Simulation summary

rutile tin dioxide(001) slab, d<sub>slab</sub> = 4.8 Å | HSE06@PBE | calculated band-gap energy: 2.0 eV; vs expt.: bulk SnO2 (tetragonal, P42/mnm): band gap 3.54 eV (300 K)
ilmenite zinc metastannate(0001) slab, d<sub>slab</sub> = 14.3 Å | WC | calculated band-gap energy: 1.7 eV; vs expt.: bulk ZnSnO3 (R-3): band gap 3.7 eV (powder, optical absorption)
Li<sub>2</sub>TaNbO<sub>6</sub> (R3) | GW (G0W0 from PBE) | calculated band-gap energy: 5.9 eV
antimony telluride (Sb<sub>2</sub>Te<sub>3</sub>) (R-3m), 2D form, 2 ML | PBE+D3 | calculated band-gap energy: 0.4 eV; vs expt.: bulk Sb2Te3 (tetradymite, R-3m): band gap 0.3 eV (298 K)
D022 niobium trialuminide | PBE | calculated band-gap energy: 0.0 eV; vs expt.: NbAl3 (tI8 (Al3Ti type), I4/mmm): band gap 0 eV (a metal, no gap)
In<sub>3</sub>GaSe<sub>4</sub> (Pm), 2D form, 2 ML | r²SCAN+D3(BJ) | calculated band-gap energy: 1.5 eV
K2BiNbO6 (Fm-3m) | HSE06@PBE | calculated band-gap energy: 2.2 eV
InGaN<sub>2</sub>(11-20) slab (P3m1), d<sub>slab</sub> = 8.4 Å | HSE06@PBE | calculated band-gap energy: 1.7 eV; vs expt.: In0.5Ga0.5N (alloy, wurtzite, P63mc): band gap 1.75 eV (film, 295 K, optical absorption)
ZnCd2Se2Te (P3m1), (11-20) surface, 8.8 Å film | r2SCAN | calculated band-gap energy: 1.8 eV
CsBaI3 (Pnma), (100) surface, 9.1 Å film | r2SCAN | calculated band-gap energy: 4.1 eV
AlTaCSi(11-20) slab (R3m), d<sub>slab</sub> = 4.6 Å | r2SCAN | calculated band-gap energy: 0.0 eV
Pb4S3Se (R-3m) | HSE03 | calculated band-gap energy: 0.6 eV
GaAl<sub>2</sub>P<sub>3</sub>(11-20) slab (P3m1), d<sub>slab</sub> = 7.7 Å | HSE06@PBE | calculated band-gap energy: 2.0 eV
GaAl<sub>2</sub>AsSb<sub>2</sub>(010) slab (Imm2), d<sub>slab</sub> = 19.1 Å | PBE0@PBE | calculated band-gap energy: 1.8 eV
Sn<sub>4</sub>Se<sub>3</sub>S<sub>5</sub> (Cm), 2D form, 1-layer-thick film | HSE06 | calculated band-gap energy: 1.7 eV; vs expt.: bulk SnS1.25Se0.75 (alloy, P-3m1): optical gap 1.71 eV (300 K, piezoreflectance)
Na<sub>2</sub>Zn<sub>2</sub>S<sub>3</sub>(010) slab (P2<sub>1</sub>/c), d<sub>slab</sub> = 10.6 Å | HSE06@PBE | calculated band-gap energy: 3.5 eV; vs expt.: bulk Na2Zn2S3 (C2/c): band gap 3.6 eV (powder, diffuse reflectance)
Al<sub>4</sub>PAs<sub>3</sub> (Amm2) | HSE06 | calculated band-gap energy: 2.1 eV
KIn2Ga2 (I4/mmm) | PBE | calculated band-gap energy: 0.0 eV
In2AsP (P3m1), (11-20) surface, 8.4 Å film | PBE0@PBE | calculated band-gap energy: 2.5 eV
WSeTe (P-3m1), 2D form, 1-layer-thick film | HSE06@PBE | calculated band-gap energy: 1.8 eV
In<sub>4</sub>TeSe<sub>2</sub>S (Cm), 2D form, 2 ML | PBE+D3(BJ) | calculated band-gap energy: 1.0 eV
Al5PAs4 (Imm2) | r2SCAN | calculated band-gap energy: 1.8 eV
monoclinic GaAlO<sub>3</sub>(100) slab, d<sub>slab</sub> = 17.3 Å | HSE06@PBE | calculated band-gap energy: 5.2 eV; vs expt.: GaAlO3 (alloy, R-3c): band gap 6.45 eV (film, XPS energy-loss onset)
BiSbSe<sub>3</sub> (Pnma) | PBE+D3(BJ) | calculated band-gap energy: 0.9 eV
MgZnO<sub>2</sub> (R3m) | RPBE | calculated band-gap energy: 1.9 eV; vs expt.: Mg0.5Zn0.5O (alloy): band gap 4.5 eV (film)
Sc<sub>2</sub>ZnPb(110) slab (P4/mmm), d<sub>slab</sub> = 9.8 Å | PBE | calculated band-gap energy: 0.0 eV
BaCa(110) slab (Pm-3m), d<sub>slab</sub> = 19.6 Å | WC | calculated band-gap energy: 0.0 eV
Rb2O (R-3m) | PBEsol | calculated band-gap energy: 0.2 eV
CaNi<sub>2</sub>O<sub>4</sub> (I4<sub>1</sub>/a) | mBJ | calculated band-gap energy: 1.4 eV
hexagonal gallium telluride, 2D form, 1-layer-thick film | LDA | calculated band-gap energy: 1.6 eV; vs expt.: GaTe (P63/mmc): smallest direct gap 1.45 eV (film, optical transmission)
silica (SiO<sub>2</sub>) (P2<sub>1</sub>) | PBE0@PBE | calculated band-gap energy: 8.0 eV; vs expt.: SiO2 (phase not stated): band gap 9.0 eV (300 K)
cubic potassium hexafluorosilicate(110) slab (Fm-3m), d<sub>slab</sub> = 11.7 Å | r2SCAN | calculated band-gap energy: 7.8 eV; vs expt.: bulk K2SiF6 (Fm-3m): optical gap 9.6 eV (powder, 7.3 K, exciton peak in synchrotron VUV luminescence excitation spectrum)